{"formula": "Ag2CuO6Se2", "sg": "C2/m", "xc": "r2SCAN+rVV10", "volume [Å³/atom]": 14.7}
{"formula": "AgCl6CuSc", "sg": "C2/c", "xc": "r2SCAN+U", "volume [Å³/atom]": 23.2}
{"formula": "Zr2Rh2Ge", "sg": "C2/c", "xc": "r²SCAN", "volume [Å³/atom]": 17.4}
{"formula": "CoHfInRh", "sg": "F-43m", "xc": "r²SCAN", "volume [Å³/atom]": 16.1}
{"formula": "MgPdP", "sg": "P21/m", "xc": "r²SCAN", "volume [Å³/atom]": 15.7}
{"formula": "S4SiSn2", "sg": "Cm", "xc": "r2SCAN+rVV10", "volume [Å³/atom]": 24.4}
{"formula": "Ge2Li2Rh", "sg": "R-3m", "xc": "r²SCAN", "volume [Å³/atom]": 13.7}
{"formula": "Ge2MgTm2", "sg": "P4/mbm", "xc": "r²SCAN", "volume [Å³/atom]": 21.3}
{"formula": "Hf4ScSe8", "sg": "R-3m", "xc": "r²SCAN", "volume [Å³/atom]": 23.7}
{"formula": "CeCrN6P2", "sg": "C2/c", "xc": "r²SCAN", "volume [Å³/atom]": 10.6}
{"formula": "Ca3Si4", "sg": "P6_3/m", "xc": "r²SCAN", "volume [Å³/atom]": 22.3}
{"formula": "La3SbTe2", "sg": "C2/c", "xc": "r2SCAN+rVV10", "volume [Å³/atom]": 34.1}
{"formula": "S2SnZr", "sg": "P6_3/mmc", "xc": "r²SCAN", "volume [Å³/atom]": 23.7}
{"formula": "HgO12Pu3Tl4", "sg": "C2/m", "xc": "r2SCAN+U", "volume [Å³/atom]": 16.4}
{"formula": "Li2PbS3SeSn", "sg": "Cm", "xc": "r²SCAN", "volume [Å³/atom]": 23.4}
{"formula": "Ba2InO6Ru", "sg": "Fm-3m", "experimental value": "Ba2InO6Ru (P-3m1): volume = 14.34 Å³/atom (diffraction)", "xc": "r²SCAN", "volume [Å³/atom]": 13.9}
{"formula": "Cl8Fe2V", "sg": "C2/m", "xc": "r2SCAN+U+rVV10", "volume [Å³/atom]": 24.9}
{"formula": "B4RhTm", "sg": "Pbam", "xc": "r²SCAN", "volume [Å³/atom]": 9.9}
{"formula": "Ac4TiO4Se4", "sg": "C2/m", "xc": "r²SCAN", "volume [Å³/atom]": 24.2}
{"formula": "As2K2NaTl", "sg": "Ibam", "xc": "r2SCAN+rVV10", "volume [Å³/atom]": 29.4}
{"formula": "GaLa2Mg3Ni2", "sg": "Cm", "xc": "r²SCAN", "volume [Å³/atom]": 21.1}
{"formula": "Cr2Hf", "sg": "Cmcm", "xc": "r²SCAN", "volume [Å³/atom]": 15.8}
{"formula": "ILa2Ru2", "sg": "P6_3/mmc", "xc": "r2SCAN+rVV10", "volume [Å³/atom]": 28.6}
{"formula": "Ba3P3Sc", "sg": "Pnma", "xc": "r2SCAN+rVV10", "volume [Å³/atom]": 31.5}
{"formula": "Ba3Li2O6Ta", "sg": "P-3m1", "xc": "r²SCAN", "volume [Å³/atom]": 17.1}
{"formula": "Pd3Se6Te2", "sg": "R-3", "xc": "r²SCAN", "volume [Å³/atom]": 23.4}
{"formula": "CrO4W", "sg": "Pc", "xc": "r2SCAN+U", "volume [Å³/atom]": 10.6}
{"formula": "SrAgAu4", "sg": "F-43m", "xc": "r²SCAN", "volume [Å³/atom]": 20.6}
{"formula": "AuLa2Sn3", "sg": "Fmmm", "xc": "r²SCAN", "volume [Å³/atom]": 28.4}
{"formula": "Ge5SnTe7", "sg": "Cmc2_1", "xc": "r2SCAN+rVV10", "volume [Å³/atom]": 27.9}
{"formula": "AuHfInPd", "sg": "F-43m", "xc": "r²SCAN", "volume [Å³/atom]": 18.3}
{"formula": "C22H20Ag2F6N4O6S2", "sg": "P-1", "xc": "r2SCAN+rVV10", "volume [Å³/atom]": 10.1}